Calculated properties

[PET-OMAD-S (machine-learned potential)] KSrBr₃ (P4/mbm, #127), constrained to the KSrCl₃ lattice: elastic constant C44 = 4.58 GPa, Poisson's ratio (Hill average) = 0.406
[MACE-MPA-0 (machine-learned potential)] Sr2TiSnO6 (P4/mmm): elastic constant C44 = 89.11 GPa, Poisson's ratio (Hill average) = 0.247, longitudinal speed of sound in a polycrystal = 7.095 km/s, transverse speed of sound in a polycrystal = 4.112 km/s, elastic Debye temperature = 577.3 K
[optB88-vdW] Cu3Au-type MnPt₃: elastic constant C44 = 110.6 GPa, largest spin moment on one atom = 3.887 μB [experimental value: ordered moment 3.6 μB (Cu3Au type, for Mn, 77 K, atomically ordered)]
[PET-OMat-S (machine-learned potential)] AlFeCo₂ (P4/mmm, #123): elastic constant C44 = 137.8 GPa, Poisson's ratio (Hill average) = 0.270, longitudinal speed of sound in a polycrystal = 6.602 km/s, transverse speed of sound in a polycrystal = 3.705 km/s, elastic Debye temperature = 543.1 K
[MACE-MPA-0 (machine-learned potential)] ordered Ba₀.₅Ca₀.₅NbO₃ (P4/mmm, #123): elastic constant C44 = 38.69 GPa
[PBE] Ba (Im-3m): elastic constant C44 = 10.37 GPa, Poisson's ratio (Hill average) = 0.232, longitudinal speed of sound in a polycrystal = 2.145 km/s, transverse speed of sound in a polycrystal = 1.267 km/s, elastic Debye temperature = 104.7 K [experimental value: C44 9.5 GPa (single crystal), Poisson's ratio 0.28 (bcc), longitudinal speed of sound 2080 m/s (295 K), transverse speed of sound 1160 m/s (295 K), Debye temperature 110 K (compiled low-temperature limit)]
[SevenNet-0 (machine-learned potential)] Sc₂YN₃ (P3̄m1, #164): elastic constant C44 = 107.1 GPa, Poisson's ratio (Hill average) = 0.268, longitudinal speed of sound in a polycrystal = 8.219 km/s, transverse speed of sound in a polycrystal = 4.628 km/s, elastic Debye temperature = 658.2 K
[Stillinger-Weber (force field)] ordered HgSe₀.₇₅Te₀.₂₅ (P3m1, #156): elastic constant C44 = 15.70 GPa
[Stillinger-Weber (force field)] ordered Cd₀.₅Zn₀.₅Se (I4̄2d, #122): elastic constant C44 = 36.94 GPa, Poisson's ratio (Hill average) = 0.285, longitudinal speed of sound in a polycrystal = 4.249 km/s, transverse speed of sound in a polycrystal = 2.329 km/s, elastic Debye temperature = 264.0 K
[MACE-MPA-0 (machine-learned potential)] TiFe₂Pd (P4mm, #99): elastic constant C44 = 71.03 GPa, Poisson's ratio (Hill average) = 0.348, longitudinal speed of sound in a polycrystal = 5.187 km/s, transverse speed of sound in a polycrystal = 2.505 km/s, elastic Debye temperature = 350.2 K
[MACE-MPA-0 (machine-learned potential)] ZrZn₂Ga (P4/mmm, #123): elastic constant C44 = 83.09 GPa, Poisson's ratio (Hill average) = 0.244, longitudinal speed of sound in a polycrystal = 5.454 km/s, transverse speed of sound in a polycrystal = 3.175 km/s, elastic Debye temperature = 409.1 K
[SevenNet-l3i5 (machine-learned potential)] ZrMoN2 (P-3m1): elastic constant C44 = 110.3 GPa
[PET-OMat-S (machine-learned potential)] Zr₂AgCuSi₄ (P4̄m2, #115): elastic constant C44 = 87.68 GPa
[LDA] LaZn (Pm-3m): elastic constant C44 = 41.48 GPa, Poisson's ratio (Hill average) = 0.299, longitudinal speed of sound in a polycrystal = 3.690 km/s, transverse speed of sound in a polycrystal = 1.974 km/s, elastic Debye temperature = 227.2 K
[Stillinger-Weber (force field)] Hg3Zn3S5Se (P3m1): elastic constant C44 = 24.34 GPa
[GFN1-xTB (tight binding)] wurtzite gallium(III) arsenide (P6₃mc, #186): elastic constant C44 = 23.48 GPa, Poisson's ratio (Hill average) = 0.272, Vickers hardness (empirical estimate) = 4.457 GPa, longitudinal speed of sound in a polycrystal = 4.345 km/s, transverse speed of sound in a polycrystal = 2.432 km/s, elastic Debye temperature = 279.2 K [experimental value: GaAs (F-43m): longitudinal speed of sound 5.24 km/s, transverse speed of sound 3.35 km/s (300 K), Debye temperature 344 K (0 K); GaAs (sphalerite, F-43m): Poisson's ratio 0.29, Vickers hardness 7.5 GPa (50 g load)]
[r²SCAN] fcc titanium: elastic constant C44 = 64.61 GPa
[LDA] rhombohedral antimony triselenide: elastic constant C44 = 36.80 GPa, Poisson's ratio (Hill average) = 0.239
[PBE] B2 ruthenium aluminide: elastic constant C44 = 125.9 GPa, Poisson's ratio (Hill average) = 0.279, longitudinal speed of sound in a polycrystal = 6.655 km/s, transverse speed of sound in a polycrystal = 3.687 km/s, elastic Debye temperature = 513.0 K [experimental value: Poisson's ratio 0.28 (polycrystal, experimental column of Table 8)]
[PBE+D3(BJ)] Bi2O2Te (I4/mmm), on the lattice of Bi2O2Se: elastic constant C44 = 57.78 GPa, Poisson's ratio (Hill average) = 0.297, longitudinal speed of sound in a polycrystal = 4.223 km/s, transverse speed of sound in a polycrystal = 2.270 km/s, elastic Debye temperature = 283.8 K
[EAM (force field)] Fe₂Co₃Ni₃ (P4mm, #99): elastic constant C44 = 107.3 GPa, Poisson's ratio (Hill average) = 0.332, longitudinal speed of sound in a polycrystal = 5.277 km/s, transverse speed of sound in a polycrystal = 2.644 km/s, elastic Debye temperature = 394.9 K
[PET-OMAD-S (machine-learned potential)] TiSiC2 (R3m): elastic constant C44 = 35.50 GPa, Poisson's ratio (Hill average) = 0.329
[PET-OMAD-S (machine-learned potential)] Ti₃Nb₂N₅ (R3̄m, #166): elastic constant C44 = 194.2 GPa
[PET-OMat-S (machine-learned potential)] Ba2VRuO6 (P4/mmm): elastic constant C44 = 94.06 GPa
[PET-OMat-S (machine-learned potential)] rutile hafnia (P4₂/mnm, #136): elastic constant C44 = 103.5 GPa
[PET-OMat-S (machine-learned potential)] ordered RuGe₀.₂₅Si₀.₇₅ (R3, #146): elastic constant C44 = 74.41 GPa, Poisson's ratio (Hill average) = 0.307, longitudinal speed of sound in a polycrystal = 5.903 km/s, transverse speed of sound in a polycrystal = 3.116 km/s, elastic Debye temperature = 434.4 K
[MACE-MPA-0 (machine-learned potential)] Mg₂Co (P6₂22, #180): elastic constant C44 = 16.48 GPa, Poisson's ratio (Hill average) = 0.334, longitudinal speed of sound in a polycrystal = 5.285 km/s, transverse speed of sound in a polycrystal = 2.641 km/s, elastic Debye temperature = 342.0 K
[PET-OMat-S+D3(BJ) (machine-learned potential)] ordered GaP₀.₅As₀.₅ (R3m, #160): elastic constant C44 = 38.20 GPa, Poisson's ratio (Hill average) = 0.252, Vickers hardness (empirical estimate) = 6.595 GPa, longitudinal speed of sound in a polycrystal = 5.278 km/s, transverse speed of sound in a polycrystal = 3.038 km/s, elastic Debye temperature = 361.1 K
[PET-OMat-S (machine-learned potential)] PbGe₃ (P4̄m2, #115): elastic constant C44 = 31.49 GPa, Poisson's ratio (Hill average) = 0.283, longitudinal speed of sound in a polycrystal = 3.543 km/s, transverse speed of sound in a polycrystal = 1.949 km/s, elastic Debye temperature = 211.6 K
[MACE-MPA-0 (machine-learned potential)] Fe₂Co₄InSi (R3̄m, #166): elastic constant C44 = 73.87 GPa, Poisson's ratio (Hill average) = 0.316, longitudinal speed of sound in a polycrystal = 5.977 km/s, transverse speed of sound in a polycrystal = 3.100 km/s, elastic Debye temperature = 448.9 K
[GFN1-xTB (tight binding)] ordered AlP₀.₆As₀.₄ (R3m, #160): elastic constant C44 = 28.62 GPa, Poisson's ratio (Hill average) = 0.289, Vickers hardness (empirical estimate) = 5.072 GPa, longitudinal speed of sound in a polycrystal = 6.232 km/s, transverse speed of sound in a polycrystal = 3.393 km/s, elastic Debye temperature = 405.3 K
[PBEsol] copper (Fm3̄m, #225): elastic constant C44 = 91.67 GPa [experimental value: C44 75 GPa (single crystal, 300 K)]